{"formula": "MgAg3", "sg": "P63/mmc", "lab value": "MgAg3 (Pm-3m): volume = 17.34 Å³/atom (diffraction)", "xc": "DFT-PBE", "atomic volume [Å^3/atom]": 18.0}
{"formula": "CaGaHSi", "sg": "P3m1", "xc": "hybrid DFT (HSE06)", "calculated energy gap [eV]": 0.79}
{"formula": "KLaO6Zr2", "sg": "I-42m", "case": "+4.5% biaxial strain parallel to (100)", "xc": "DFT-PBE", "conduction-band effective mass [m0]": 1.34}
{"formula": "S2Ta", "case": "atomically thin sheet", "xc": "DFT (r2SCAN)", "mean density of states in a window of roughly ±0.2 eV centred on E_F [states/eV per atom]": 0.738, "average two-dimensional elastic modulus E_2D [N/m]": 112.3}
{"formula": "Sb3ScSe2Te4", "case": "atomically thin sheet", "xc": "DFT-PBEsol", "calculated energy gap [eV]": 0.76}
{"formula": "HfMgO3", "sg": "R3c", "xc": "DFT-PBE", "calculated density [g/cm3]": 7.195, "⟨d_NN⟩ [angstrom]": 2.044, "lattice parameter a [angstrom]": 5.294, "lattice constant c [angstrom]": 14.30, "mean distance d_avg of the 6 nearest atoms from the Hf site [angstrom]": 2.103}
{"formula": "AgAlAu", "sg": "R3m", "xc": "DFT-PBE", "calculated energy gap [eV]": 0.00}
{"formula": "Cd4S2SeTe", "sg": "Amm2", "xc": "SevenNet-0 (machine-learned potential)", "Voigt–Reuss–Hill shear modulus [GPa]": 12.63, "isotropic Young's modulus in the Voigt–Reuss–Hill (VRH) scheme [GPa]": 34.48, "ω_max(Γ) of the simulation cell [cm-1]": 235.5, "energy measured from that of the Pm ordering with an unlike-pair fraction of 46% [meV/atom]": 9.731, "Poisson's ratio from the Hill-averaged bulk and shear moduli": 0.365, "polycrystalline longitudinal sound velocity [km/s]": 3.428}
{"formula": "MgCdZn4O6", "sg": "Cm", "xc": "DFT-PBEsol", "atomic volume [Å^3/atom]": 12.4}
{"formula": "Ga2AsCl", "sg": "Pmn21", "xc": "DFT (LDA)", "atomic volume [Å^3/atom]": 20.4}
{"formula": "GaO4V", "sg": "Pmc21", "case": "-1% biaxial strain parallel to (001)", "xc": "DFT-PBE", "calculated energy gap [eV]": 1.44}
{"formula": "Si", "lab value": "volume = 20.02 Å³/atom (diffraction)", "xc": "MS2", "atomic volume [Å^3/atom]": 20.1}